Task: estimate the HSE06 hybrid DFT result for a neutral missing As atom (site 1 of 3) in In6PAs5 (R3, rhombohedral) (24-atom cell).
Answer: calculated widest gap in the density of states around EF 0.393 eV and calculated energy gap between occupied and unoccupied states 0.000 eV

Task: estimate the HSE06 hybrid DFT result for a neutral Ga-on-Te antisite in a sheet of ordered GaTe0.5Se0.5 (32-atom cell).
Answer: calculated widest gap in the density of states around EF 0.674 eV, calculated energy gap between occupied and unoccupied states 0.491 eV, M_tot per cell 1 Bohr magnetons and highest spin moment of any atom 0.134 Bohr magnetons

Task: estimate the HSE06 hybrid DFT result for a Hg dopant on an In site (site 2 of 2) in In4Al3Sb7 (Imm2, orthorhombic) (1 in 8).
Answer: calculated widest gap in the density of states around EF 0.656 eV and calculated energy gap between occupied and unoccupied states 0.000 eV

Task: estimate the HSE06 hybrid DFT result for a neutral missing Li atom in KLi6BiO6 (R-3m, rhombohedral) (28-atom cell).
Answer: calculated widest gap in the density of states around EF 2.802 eV, calculated energy gap between occupied and unoccupied states 0.000 eV, M_tot per cell 1 Bohr magnetons and highest spin moment of any atom 0.123 Bohr magnetons

Q: What does GGA-PBEsol give for AgHg2I5 (P1, triclinic)?
A: The calculated widest gap in the density of states around EF is 1.357 eV and the calculated energy gap between occupied and unoccupied states is 1.357 eV.

Q: What does HSE06 hybrid DFT give for a neutral As-on-In antisite (next to 1 As and 3 Sb) in In2Al5As6Sb (Cm, monoclinic) (42-atom cell)?
A: The calculated widest gap in the density of states around EF is 0.948 eV and the calculated energy gap between occupied and unoccupied states is 0.948 eV.

Task: estimate the HSE12 result for a Te dopant on a Se site (site 1 of 2) in ordered PbS0.625Se0.375 (P2/m, monoclinic) (1 in 6).
Answer: calculated widest gap in the density of states around EF 0.946 eV and calculated energy gap between occupied and unoccupied states 0.946 eV

As measured, Hf3N4 (I-43d) has a band gap of 2.05 eV (soft X-ray absorption and emission spectroscopy).
Q: What does HSE12+SOC give for cubic Hf3N4 (I-43d)?
A: The calculated widest gap in the density of states around EF is 2.155 eV and the calculated energy gap between occupied and unoccupied states is 2.155 eV.

Q: What does SCAN+rVV10 give for a neutral missing Na atom in post-perovskite sodium zinc fluoride (30-atom cell) (remark: doubtful)?
A: The calculated widest gap in the density of states around EF is 4.991 eV.

Q: What does PBE0-1/3 give for a neutral Pt self-interstitial in Sr3NiPtO6 (R-3c, rhombohedral) (44-atom cell)?
A: The calculated widest gap in the density of states around EF is 4.317 eV, the calculated energy gap between occupied and unoccupied states is 4.317 eV, the M_tot per cell is 8 Bohr magnetons and the highest spin moment of any atom is 1.774 Bohr magnetons.

Task: estimate the GFN1-xTB (tight binding) result for ordered W0.75Mo0.25S0.75Se1.25 (Pm, monoclinic) (remark: doubtful: it relaxed to a cell whose proportions differ from the given one's by over 8%).
Answer: calculated widest gap in the density of states around EF 1.256 eV and calculated energy gap between occupied and unoccupied states 1.256 eV

Task: estimate the DFT-LDA result for a neutral missing Cl atom in ordered AlTeCl0.5Br0.5 (Cm, monoclinic) (36-atom cell) (remark: doubtful).
Answer: calculated widest gap in the density of states around EF 1.068 eV

Task: estimate the r2SCAN+D3(BJ) result for a Ge dopant on a P site in SnP2O6F2 (P-3, trigonal) (1 in 6).
Answer: calculated widest gap in the density of states around EF 4.846 eV and calculated energy gap between occupied and unoccupied states 0.000 eV

Task: estimate the HSE06 hybrid DFT result for Rb2SiS3 (C2/m, monoclinic).
Answer: calculated widest gap in the density of states around EF 3.929 eV and calculated energy gap between occupied and unoccupied states 3.929 eV

Task: estimate the r2SCAN+D3(BJ) result for As substituting for C (next to 3 H) in H6NC2OCl (P21/m) (1 in 8).
Answer: calculated widest gap in the density of states around EF 3.289 eV and calculated energy gap between occupied and unoccupied states 1.022 eV

Task: estimate the HSE06 hybrid DFT result for Cd3Hg3SeTe5 (P3m1).
Answer: calculated widest gap in the density of states around EF 0.284 eV and calculated energy gap between occupied and unoccupied states 0.284 eV

Q: What does HSE06 hybrid DFT give for LaSi2TaO8 (I-4, tetragonal)?
A: The calculated widest gap in the density of states around EF is 4.708 eV and the calculated energy gap between occupied and unoccupied states is 4.708 eV.

Task: estimate the MGGAC result for BeZnTe2 (P-4m2, tetragonal).
Answer: calculated widest gap in the density of states around EF 2.479 eV and calculated energy gap between occupied and unoccupied states 2.479 eV

Q: What does GGA-PBEsol give for potassium germyl (KGeH3) (Pm, monoclinic)?
A: The calculated widest gap in the density of states around EF is 2.415 eV and the calculated energy gap between occupied and unoccupied states is 2.415 eV.

Task: estimate the r2SCAN meta-GGA result for a N dopant on an O site (1-fold site) in ordered Ba0.5Sr0.5SO4 (P-3m1, trigonal) (1 in 24) (remark: doubtful: the run may have ended in a false, metastable or unconverged electronic or spin state).
Answer: calculated widest gap in the density of states around EF 4.200 eV and calculated energy gap between occupied and unoccupied states 0.000 eV

Task: estimate the vdW-DF-cx result for ordered Mg0.2Zn0.8Se0.8Te0.2 (Cm, monoclinic).
Answer: calculated widest gap in the density of states around EF 1.360 eV and calculated energy gap between occupied and unoccupied states 1.360 eV

Q: What does PBEsol+D3 give for a neutral Ca vacancy (10-fold site) in Ca2Zn2As3 (P-1) (28-atom cell)?
A: The calculated widest gap in the density of states around EF is 0.213 eV and the calculated energy gap between occupied and unoccupied states is 0.000 eV.

Q: What does r2SCAN meta-GGA give for a N dopant on an O site in NaLiSeO4 (I-4, tetragonal) (25% N) (remark: doubtful)?
A: The calculated widest gap in the density of states around EF is 2.096 eV.

Experimentally, PbSe0.5Te0.5 (alloy, Fm-3m) has a band gap of 0.3 eV (300 K, optical gap).
Q: What does HSE06 hybrid DFT give for Pb2SeTe (Pm)?
A: The calculated widest gap in the density of states around EF is 1.098 eV and the calculated energy gap between occupied and unoccupied states is 1.098 eV.

Task: estimate the DD-PBE0 result for a P dopant on a Se site (next to 2 Ag, 3 Ca and 1 Y) in Ca2YAgSe4 (P2/m, monoclinic) (1 in 16) (remark: doubtful: the run may have ended in a false, metastable or unconverged electronic or spin state).
Answer: calculated widest gap in the density of states around EF 1.152 eV, M_tot per cell 0.500 Bohr magnetons and highest spin moment of any atom 0.094 Bohr magnetons

Q: What does DFT-LDA give for a neutral missing Pd atom in PbPdF4 (I4/mcm, tetragonal) (24-atom cell) (remark: doubtful)?
A: The calculated widest gap in the density of states around EF is 1.269 eV.

Q: What does HSE06 hybrid DFT give for a Zn dopant on a Hg site (site 1 of 3) in ordered Cd0.625Hg0.375Se0.5Te0.5 (Pm, monoclinic) (1 in 6)?
A: The calculated widest gap in the density of states around EF is 0.693 eV and the calculated energy gap between occupied and unoccupied states is 0.693 eV.

Q: What does HSE06 hybrid DFT give for AgHg2InS4 (I-42m)?
A: The calculated widest gap in the density of states around EF is 0.869 eV and the calculated energy gap between occupied and unoccupied states is 0.869 eV.

Task: estimate the DD-r2SCANH result for Li3Tl2Br5 (C2/m).
Answer: calculated widest gap in the density of states around EF 5.044 eV and calculated energy gap between occupied and unoccupied states 5.044 eV

Task: estimate the TPSSh result for a Si dopant on a Ge site in Ca2GeS4 (Ama2, orthorhombic) (1 in 4).
Answer: calculated widest gap in the density of states around EF 3.475 eV and calculated energy gap between occupied and unoccupied states 3.475 eV

Task: estimate the HSE06 hybrid DFT result for Na2GeS3 (P21/c).
Answer: calculated widest gap in the density of states around EF 3.657 eV and calculated energy gap between occupied and unoccupied states 3.657 eV

As measured, Ba2BiNbO6 (double perovskite, R-3) has a band gap of 2.8 eV (film, 300 K, UV-vis-NIR absorption).
Q: What does OFR2 give for a neutral missing O atom in Ba2BiNbO6 (R-3, rhombohedral) (30-atom cell)?
A: The calculated widest gap in the density of states around EF is 1.298 eV and the calculated energy gap between occupied and unoccupied states is 1.298 eV.